Within DFT-LDA, Ga5HfIr (P4/mmm) is found to have a density of states within about 0.2 eV of the Fermi level of 0.375 states/eV per atom.
Within PET-MAD-S 1.6 (machine-learned potential), RuAuZn2 (Fm-3m) is found to have a longitudinal speed of sound in a polycrystal of 4.523 km/s, a transverse speed of sound in a polycrystal of 2.229 km/s and an elastic Debye temperature of 308.4 K.
W2TiMoSe8 (Pmm2) (+0.75% shear strain between [010] and [100]) was studied in GFN1-xTB (tight binding) (remark: doubtful: it relaxed to a cell whose proportions differ from the given one's by over 8%), where its lowest optical phonon at the zone centre (negative if imaginary) equals 15.66 cm⁻¹.
Mg4RhCu (I422) was studied in PET-OMat-S (machine-learned potential) (remark: without LO-TO splitting), where its highest zone-center phonon equals 280 cm⁻¹.
AlMo4Ru3 (P4/mmm) was studied in r²SCAN, where its density of states within about 0.2 eV of the Fermi level equals 0.846 states/eV per atom.
Within MACE-MPA-0 (machine-learned potential), ZnBe4Se2Te3 (I-4m2) is found to have a bulk modulus of 65 GPa.
Within PET-MAD-S 1.6 (machine-learned potential), Co2Mg6Ni3Rh (Immm) (biaxial ε∥ = -1%, (001) plane) is found to have an energy relative to the unstrained cell of 1.930 meV/atom and a mean in-plane stress, positive in tension of -2.325 GPa.
ClLaO3Se (P21/m) was studied in r²SCAN, where its mean distance from Se to its 3 nearest neighbours equals 1.704 Å.
Within MS-PBEl, AuGaLaMg (F-43m) is found to have a volume of 22.6 Å³ per atom.
Within DFT-LDA, CaAu3Si (I4mm) is found to have a volume of 19.2 Å³ per atom.
Within Stillinger-Weber (force field), zinc-blende CdTe (+4.5% [001]/[110] shear strain) (remark: without LO-TO splitting) is found to have a highest zone-center phonon of 170 cm⁻¹. Experiment gives unstrained CdTe (F-43m) a highest zone-centre phonon of 141 cm⁻¹ (Raman scattering).
Al2CuMo (Pmmm) was studied in HISS, where its theoretical band gap equals 0.00 eV.
AlHgIrTi (F-43m) was studied in vdW-DF-cx, where its volume equals 15.9 Å³ per atom.
Within mBJ, CaPbF6 (R-3) (remark: doubtful) is found to have a hole mass (harmonic mean over directions) of 7.418 m_e.
AlGeY (P-6m2) was studied in r²SCAN, where its formation energy equals -0.69 eV per atom.
Within HSE, Ga2AlN2Sb (Cm) is found to have a formation energy of -0.32 eV per atom.
Within GGA-PBEsol, Ga2NiRh3 (P-3m1) is found to have a lowest optical phonon at the zone centre (negative if imaginary) of 102.0 cm⁻¹.
Within SevenNet-0 (machine-learned potential), Au3KS2 (P-3m1) (remark: without LO-TO splitting) is found to have a highest zone-center phonon of 338 cm⁻¹.
Within HSE06+D3(BJ), Nb3S2 (I4/mmm) is found to have a density of states within about 0.4 eV of the Fermi level of 0.397 states/eV per atom.
Within HSE, CaAg2SiSe2S2 (C2) is found to have a mean distance from Se to its nearest neighbour of 2.282 Å and a mean distance from S to its nearest neighbour of 2.127 Å.
AlAuZr (F-43m) was studied in RPA@r2SCAN, where its formation energy equals -0.56 eV per atom.
As2NbSi2Zr (P4mm) was studied in PET-OMat-S (machine-learned potential), where its elastic constant C44 equals 69.08 GPa, its Poisson's ratio (Hill average) equals 0.238, its longitudinal speed of sound in a polycrystal equals 6.192 km/s, its transverse speed of sound in a polycrystal equals 3.629 km/s and its elastic Debye temperature equals 463.0 K.
Ag2CdSSiTe3 (Cm) was studied in GGA-PBEsol, where its electron effective mass equals 0.08 electron masses.
Within HSE, TaTiFe4 (F-43m) (remark: doubtful) is found to have a density of states within about 0.2 eV of the Fermi level of 0.485 states/eV per atom, a spin polarisation near the Fermi level of 22.89 % and a largest spin moment on one atom of 2.824 μB.
Within GGA-PBEsol, Ca2PbTe3 (P-3m1) is found to have a lowest optical phonon at the zone centre (negative if imaginary) of 51.77 cm⁻¹, a mean lattice thermal conductivity at 300 K of 2.183 W/(m K), a lattice thermal conductivity across the c axis at 300 K of 2.249 W/(m K), a lattice thermal conductivity along the c axis at 300 K of 2.051 W/(m K), a mean lattice thermal conductivity at 300 K with a single isotope of each element of 2.209 W/(m K) and a mean electronic relative permittivity of 9.476.
Within r²SCAN, O2Zr (P42/nmc) (at p = 20 GPa) is found to have a theoretical smallest direct gap of 4.730 eV. In the lab, O2Zr (tetragonal, P42/nmc) shows a smallest direct gap of 5.87 eV (film, nanostructure, 5 nm layers in Al2O3 nanolaminate, Al2O3 absorption subtracted, optical transmission and reflection).
HfNH (F-43m) was studied in HSE, where its theoretical band gap equals 3.10 eV.
Within HSE, RbCsSc2S4 (P-6m2) is found to have a theoretical band gap of 2.75 eV.
Within PET-MAD-S 1.6 (machine-learned potential), Cs5AgBr4 (I4/mmm) (remark: without LO-TO splitting) is found to have a highest zone-center phonon of 90 cm⁻¹.
Within GGA-PBEsol, NbRu3 (Pmm2) is found to have a volume of 14.3 Å³ per atom.
Within r²SCAN, Rh4TiZn3 (P4/mmm) (with the lattice vectors of Al3TiRh4) is found to have a density of states within about 0.2 eV of the Fermi level of 0.347 states/eV per atom.
AgIn2S3I (Cm) was studied in HSE, where its theoretical smallest direct gap equals 1.803 eV.